DFT results

crystal & symmetry & system & theory & remark & result & expt. \\
\hline
monoclinic Al4N3P & Pm & Sb-for-P substitution, substituted fraction x = 1/4 & hybrid DFT (HSE06) & - & theoretical largest energy gap near the Fermi level 0.935 eV; theoretical HOMO-LUMO energy gap ΔE_HL 0.604 eV & - \\
biphosphammite (H6PNO4) & - & Ge-for-P substitution, substituted fraction x = 1/4 & mBEEF & doubtful: the cell's symmetry or starting geometry may have kept it from a lower structure & theoretical largest energy gap near the Fermi level 5.169 eV; theoretical HOMO-LUMO energy gap ΔE_HL 0.000 eV & undoped H6PNO4 (I-42d): optical gap 6.8 eV (approximate one-photon absorption edge) \\
trigonal SbTe & P-3m1 & Cr-for-Sb substitution (site 3 of 3), substituted fraction x = 1/18 & r2SCAN50 & - & theoretical largest energy gap near the Fermi level 1.232 eV; theoretical HOMO-LUMO energy gap ΔE_HL 1.232 eV; total spin moment m_s of the cell 3 μB; largest local magnetic moment (spin contribution) 4.066 μB & - \\
InAl3PAs3 & P3m1 & - & M08-SO & - & theoretical largest energy gap near the Fermi level 3.628 eV; theoretical HOMO-LUMO energy gap ΔE_HL 3.628 eV & - \\
orthorhombic GaAl4P2Sb3 & Imm2 & neutral Ga on the Al site (next to 1 P and 3 Sb), 30-atom supercell & DFT-LDA & - & theoretical largest energy gap near the Fermi level 0.717 eV; theoretical HOMO-LUMO energy gap ΔE_HL 0.717 eV & - \\
kesterite Cu2ZnGeS4 & I-4 & Ti substituting for Zn, 1 in 4 & HISS & doubtful & theoretical largest energy gap near the Fermi level 1.634 eV & undoped Cu2ZnGeS4 (I-4): band gap 2.25 eV (single crystal, spectroscopic ellipsometry at room temperature) \\
CdHg3Zn3Te7 & R3m & neutral Hg-on-Zn antisite (site 2 of 3), 42-atom cell & CAM-B3LYP & - & theoretical largest energy gap near the Fermi level 2.882 eV; theoretical HOMO-LUMO energy gap ΔE_HL 2.882 eV & - \\
Ga5Al3As7Sb & Pm & Be substituting for Al (site 1 of 3), 1 in 6 & hybrid DFT (HSE06) & - & theoretical largest energy gap near the Fermi level 1.167 eV; theoretical HOMO-LUMO energy gap ΔE_HL 0.000 eV & - \\
GeSe2 & I-42d & Te substituting for Se, 1 in 32 & DD-r2SCANH & - & theoretical largest energy gap near the Fermi level 2.822 eV; theoretical HOMO-LUMO energy gap ΔE_HL 2.822 eV & undoped GeSe2 (amorphous, glass): optical gap 2.24 eV (approximate) \\
wurtzite gallium(III) arsenide & - & Ta-for-Ga substitution, substituted fraction x = 1/24 & hybrid DFT (HSE06) & - & theoretical largest energy gap near the Fermi level 0.891 eV; theoretical HOMO-LUMO energy gap ΔE_HL 0.891 eV; total spin moment m_s of the cell 2 μB; largest local magnetic moment (spin contribution) 1.116 μB & undoped GaAs (phase not stated): band gap 1.4 eV (n+ layer, rounded value) \\
tetragonal ordered RbCl0.75Br0.25 & I4/mmm & Ba-for-Rb substitution (next to 2 Br and 4 Cl), substituted fraction x = 1/16 & RS-DDH & doubtful: the k-mesh, or the interpolation on it, may be too coarse & theoretical largest energy gap near the Fermi level 6.248 eV; total spin moment m_s of the cell 1 μB & - \\
orthorhombic perovskite potassium niobium oxide & - & Rb-for-K substitution, substituted fraction x = 1/6 & LC-ωPBE & - & theoretical largest energy gap near the Fermi level 8.802 eV; theoretical HOMO-LUMO energy gap ΔE_HL 8.802 eV & - \\